| Crystal | Space group | Functional | Volume [Å³ per atom] | measured |
|---|---|---|---|---|
| stannite Cu₂ZnSiS₄ | I-42m, #121 | DFT-r2SCAN | 17.9 | Cu2ZnSiS4 (Pmn21): volume 18.26 Å³/atom (296 K, diffraction) |
| ordered Cd₀.₇₅Zn₀.₂₅Te | P-43m, #215 | HSEsol | 32.4 | - |